{"formula": "W2Mo2S3Te5", "sg": "Pm", "case": "+1.5% uniaxial strain along [100], other dimensions held", "xc": "r2SCAN+D3(BJ)", "avg. NN distance r_NN [angstrom]": 2.542, "min. W–1NN distance [angstrom]": 2.399, "largest W–ligand distance in the first coordination shell [angstrom]": 2.739}
{"formula": "NbP2Sc", "sg": "Pmc2_1", "xc": "MS2", "density of states within about 0.4 eV of the Fermi energy [states/eV per atom]": 0.518}
{"formula": "CdGeNSb", "sg": "P3m1", "case": "at the lattice parameters of CdTiNSb", "xc": "DFT-PBE", "avg. NN distance r_NN [angstrom]": 2.196, "mean first-shell distance ⟨R⟩ for the Ge site [angstrom]": 1.836}
{"formula": "alpha-AlF3", "sg": "R-3c", "case": "on the lattice of GaF3", "xc": "optB88-vdW", "elastic stiffness c33 [GPa]": 155.5, "elastic stiffness c44 [GPa]": 63.87, "ν_VRH": -0.154, "polycrystalline longitudinal elastic wave velocity v_l [km s⁻¹]": 5.491, "transverse sound velocity v_t of the polycrystalline aggregate [km s⁻¹]": 4.134, "θ_D^el [K]": 588.4}
{"formula": "Ti", "sg": "Im-3m", "xc": "GFN1-xTB (tight binding)", "V/N [Å^3/atom]": 17.8, "expt.": "volume = 17.68 Å³/atom (298 K, diffraction)"}
{"formula": "LaNiPtSi2", "sg": "I4mm", "xc": "DFT-PBE", "density of states within about 0.2 eV of the Fermi energy [states/eV per atom]": 0.437}
{"formula": "KLiN2Sn", "sg": "P-4m2", "case": "-1% isotropic strain within the (100) plane", "xc": "DFT-r2SCAN", "m_h* (harmonic average over directions) [m_0]": 1.790, "E_strain [meV/atom]": 1.607, "average in-plane stress (tensile positive) [GPa]": -1.302}
{"formula": "AlIn2N5Y2", "sg": "Imm2", "case": "9 GPa", "xc": "PET-MAD-S 1.6 (machine-learned potential)", "V/N [Å^3/atom]": 12.1}